{"formula": "BaSr₂Ti₃O₉", "sg": "No. 123", "xc": "r2SCAN+rVV10", "remark": "doubtful", "hole effective mass (harmonic mean over directions) [m₀]": 1.211}
{"formula": "SiGe", "sg": "No. 53", "case": "(001) biaxial strain, ε = -2%", "xc": "Tersoff (force field)", "strain energy [meV/atom]": 8.157, "mean in-plane stress σ∥ (positive = tensile) [GPa]": -3.120}
{"formula": "RuC₂", "sg": "No. 71", "case": "same cell size and shape as RuB₂", "xc": "MS2", "density of states within about 0.4 eV of the Fermi energy [states/eV per atom]": 0.232}
{"formula": "PbSnO3", "sg": "P4mm", "case": "on the lattice of PbTiO3", "measured": "unstrained PbSnO3 (Fd-3m): band gap 2.8 eV (powder, UV-vis diffuse reflectance)", "xc": "HSE03", "calculated lowest direct band-gap energy E_dir [eV]": 3.479}
{"formula": "ZrTi3O8", "sg": "Cm", "xc": "LDA", "remark": "doubtful: it includes the strain energy of another functional's geometry", "enthalpy of formation [eV atom⁻¹]": -3.49}
{"formula": "Bi₄S₃Te₃", "sg": "No. 160", "measured": "Bi2Te1.5S1.5 (alloy, R-3m): band gap 0.2 eV (ARPES at 10-80 K)", "xc": "PBE0", "calculated band gap [eV]": 1.16}
{"formula": "ZrO₂", "sg": "No. 137", "case": "+3% (110) biaxial strain, out-of-plane dimension fixed", "xc": "rigid-ion Morse (force field)", "remark": "doubtful", "strain energy [meV/atom]": 44.92, "mean in-plane stress σ∥ (positive = tensile) [GPa]": 20.27}
{"formula": "PbGe4Se3Te2", "sg": "R3m", "case": "+2.4% biaxial strain in the (0001) plane", "xc": "r²SCAN", "hole effective mass (harmonic mean over directions) [m₀]": 0.191, "strain energy [meV/atom]": 7.662, "mean in-plane stress σ∥ (positive = tensile) [GPa]": 1.944}